Calculations on SrZnBr₄ in I4₁/amd, No. 141 with r2SCAN+rVV10 yield a volume per atom of 33.4 Å³/atom.
Calculations on CsVWO6 in P21/m with r2SCAN meta-GGA yield a volume per atom of 15.8 Å³/atom.
With r2SCAN meta-GGA, we obtain for FeGe2As in I212121 a volume per atom of 21.7 Å³/atom.
Calculations on YbScAs in I4/mmm with r2SCAN meta-GGA yield a volume per atom of 22.9 Å³/atom.
With r2SCAN meta-GGA, we obtain for Y₂Ni₃Ge₃Si₂ in C2, No. 5 a volume per atom of 15.8 Å³/atom.
With DFT (PBE), we obtain for NaGd2F7 in Immm a volume per atom of 13.4 Å³/atom.
Calculations on MnO(OH) in Pc, No. 7 with r2SCAN+U yield a volume per atom of 8.4 Å³/atom. Experiment gives MnO(OH) (Pnma) a volume of 8.72 Å³/atom (diffraction).
With DFT (PBE), we obtain for Fe₂TiAl in Fm-3m, No. 225 a volume per atom of 12.4 Å³/atom.